Computed values

Crystal & Space group & System & experimental value & Method & Cell volume per atom [Å^3/atom] \\
\hline
rhombohedral Cr$_{3}$DyMg$_{2}$S$_{8}$ & R$\bar{3}$m & - & - & PBE & 20.3 \\
tetragonal BiGaGeS$_{4}$ & I$\bar{4}$m2 & P = 1 GPa & - & PBEsol & 21.5 \\
tetragonal AuHf$_{2}$ & I4/mmm & +0.75% biaxial strain parallel to (001) & unstrained AuHf2 (I4/mmm): volume = 20.19 Å³/atom (diffraction) & PET-MAD-S 1.6 (machine-learned potential) & 20.3 \\
rhombohedral As$_{5}$Ga$_{7}$P$_{2}$ & R3m & - & - & GFN1-xTB (tight binding) & 23.5 \\
cubic BaHfO$_{6}$SrZr & F$\bar{4}$3m & +2% biaxial strain parallel to (001) & - & PBE & 15.1 \\
zinc-blende GaSb & F-43m & - & - & PBE & 30.0 \\
rhombohedral GaInPSb & R3m & uniaxially strained by -1.5% along [11$\bar{2}$0] & - & PBEsol & 26.9 \\
orthorhombic AlLaO$_{3}$ & Imma & - & AlLaO3 (Pm-3m): volume = 11.08 Å³/atom (diffraction) & r²SCAN+D4 & 10.8 \\